Simulation summary

Task: estimate the rSCAN result for corundum V2O3 (remark: doubtful: it includes the strain energy of another functional's geometry).
Answer: formation energy -2.61 eV per atom
In experiments on it, the formation enthalpy is -296 kcal/mol (298 K).

Task: estimate the DFT-PBE result for a two-dimensional crystal of AsCl3.
Answer: ionization potential 7.34 eV

Q: What does mBJ give for natisite-type Li2TiGeO5 (at 15 GPa)?
A: The calculated band gap is 5.01 eV.

Q: What does PBE+D3(BJ) give for MoSeS (P-6m2)?
A: The volume is 18.5 Å³ per atom.

Q: What does PBEsol+SOC give for zinc-blende GaBi (F-43m) (+0.5% uniaxial strain along [110])?
A: The volume is 32.3 Å³ per atom.

Q: What does DFT (LDA) give for ordered Sn0.5Si0.5O2 (Pmma)?
A: The calculated band gap is 2.04 eV.

Q: What does r2SCAN+D3(BJ) give for SnO2 (P3_121) (+1% biaxial strain parallel to (10-10), zero out-of-plane strain)?
A: The energy relative to the unstrained cell is 0.391 meV/atom and the mean in-plane stress, positive in tension is 0.393 GPa.

Task: estimate the rVV10 result for Ge2Ga2Te5 (P-3m1).
Answer: lowest optical phonon at the zone centre (negative if imaginary) -58.24 cm⁻¹

Q: What does CHGNet 0.3.0 (machine-learned potential) give for wurtzite CuH (biaxially strained by -1% in the (10-10) plane)?
A: The volume is 8.0 Å³ per atom.
Experiment gives unstrained CuH (P63mc) a volume of 8.36 Å³/atom (diffraction).

Q: What does DFT-PBE give for a sheet of GeO?
A: The calculated band gap is 2.76 eV.

Q: What does DFT-PBE give for CoCu5Sn6 (P-3m1)?
A: The formation energy is -0.02 eV per atom.

Task: estimate the optB88-vdW result for Zr3Sn3N8 (Imm2).
Answer: mean electron effective mass 0.22 electron masses